First-principles data

Crystal	Space group	Method	Result	expt.
NdPO4	P21/c	r2SCAN+D3	a-axis length 6.395 Å; lattice parameter b 6.960 Å; unit cell dimension c 8.132 Å; ∠(a, c) 126.33 deg	b = 6.95 Å (diffraction, on the paper's own axes)
silver antimonate	Fd-3m	vdW-DF3-opt2	a-axis length 10.349 Å	a = 10.32 Å (pyrochlore type, X-ray powder diffraction)
CeNi2Al3	P6/mmm	vdW-DF-cx	a-axis length 5.253 Å; unit cell dimension c 4.008 Å	a = 5.28, c = 4.04 Å (CaCu5 type superstructure)
α-beryllium chloride	Ibam	vdW-DF2	a-axis length 5.263 Å; lattice parameter b 9.848 Å; unit cell dimension c 5.334 Å	a = 5.285, b = 9.807, c = 5.227 Å (diffraction, on the paper's own axes)